Zr<sub>4</sub>WN<sub>4</sub> (I4/m)
functional: the bands' velocities (r²SCAN, with PBEsol's spin-orbit correction)
Drude plasma energy at the r2SCAN level, with any correction for the spin-orbit interaction: 3.74 eV

FeCo<sub>3</sub>Ge (Cmcm)
functional: r2SCAN
density: 8.85 g cm⁻³
energy above the lowest-energy combination of other phases: 37 meV/atom
E<sub>coh</sub>: 4.67 eV/atom
N(E<sub>F</sub>): 0.52 per eV per atom

antiperovskite Sr<sub>3</sub>BiN
functional: HSE06
calculated E<sub>g</sub> (direct): 0.94 eV
calculated E<sub>g</sub>^SOC: 0.59 eV
density: 5.67 g cm⁻³
energy above the lowest-energy combination of other phases: -150 meV/atom
measured: band gap = 0.89 eV (powder, diffuse reflectance)

La<sub>4</sub>CoNi (P2<sub>1</sub>/m)
functional: r²SCAN, Reuss's bound at 300 K
bulk modulus (Reuss bound) at room temperature calculated with r²SCAN: 38.1 GPa

CoZn<sub>2</sub> (I4<sub>1</sub>/amd)
functional: r2SCAN
average volume per atom: 12.7 A^3/atom

Nb<sub>3</sub>Se<sub>2</sub> (I4/mmm)
functional: r²SCAN+rVV10, quasi-harmonic to first order
direction-averaged linear expansion coefficient α<sub>L</sub>(300 K) computed with the r2SCAN functional: 8.26 10⁻⁶/K
r²SCAN mean coefficient of linear thermal expansion (CLTE) between 300 and 1000 K: 8.4 10⁻⁶/K
average Grüneisen parameter at room temperature (r2SCAN): 0.63
r2SCAN thermal pressure coefficient at room temperature: 1.26 MPa/K
α<sub>a</sub> (300 K, r2SCAN): 9.0 10⁻⁶/K
coefficient of thermal expansion α<sub>b</sub> in the b direction at room temperature calculated with r2SCAN: 9.0 10⁻⁶/K

MgCdTeS (P3m1)
functional: strained cells' levels (r²SCAN, without spin-orbit coupling)
hole deformation potential Ξ<sub>h</sub>: 3.0 eV

HgGa2Se2 (R-3m)
functional: HSE06
calculated E<sub>g</sub> (direct): 1.72 eV
calculated E<sub>g</sub>^SOC: 1.68 eV